First-principles data

Na2PmHoS4 (P2/m) was studied in r2SCAN, where its cell volume per atom equals 23.2 Å3/atom. ZnS2O6·6H2O (P-1) was studied in r2SCAN+rVV10, where its cell volume per atom equals 10.2 Å3/atom. In the lab, ZnS2O6·6H2O (P-1) shows a volume of 10.69 Å³/atom (diffraction). Mg4Sc3Si8O24 (P2) was studied in r2SCAN, where its cell volume per atom equals 11.4 Å3/atom. Fe2Re3 (P4132) was studied in r2SCAN, where its cell volume per atom equals 13.2 Å3/atom. Ni3(PO4)2 (Cmce) was studied in r2SCAN+U, where its cell volume per atom equals 9.7 Å3/atom. When Ni3(PO4)2 (P21/c) is measured, the volume is 10.65 Å³/atom (diffraction). In3PdSc8 (P63mc) was studied in r2SCAN, where its cell volume per atom equals 22.5 Å3/atom. Within r2SCAN, Al8FeSc2 (P4/mmm) is found to have a cell volume per atom of 16.6 Å3/atom. Within r2SCAN, Mn2Cu10Sb4S13 (I-42m) is found to have a cell volume per atom of 19.3 Å3/atom. Within r2SCAN, GaPd2Ca2 (Immm) is found to have a cell volume per atom of 21.5 Å3/atom. AlSc3O6 (R-3) was studied in r2SCAN, where its cell volume per atom equals 11.0 Å3/atom. ZnPtSr3 (P21/m) was studied in r2SCAN, where its cell volume per atom equals 34.2 Å3/atom. PdCu2CsCl8 (C2/m) was studied in r2SCAN+rVV10, where its cell volume per atom equals 25.6 Å3/atom. InAuHf4C2 (P-6m2) was studied in r2SCAN, where its cell volume per atom equals 17.0 Å3/atom. Within r2SCAN, Fe6GaSi (P4/mmm) is found to have a cell volume per atom of 11.7 Å3/atom. Within r2SCAN, PtLaSi3 (I4mm) is found to have a cell volume per atom of 18.4 Å3/atom. Zn2Pu (Fd-3m) was studied in r2SCAN, where its cell volume per atom equals 18.8 Å3/atom. In the lab, it shows a volume of 19.47 Å³/atom (diffraction).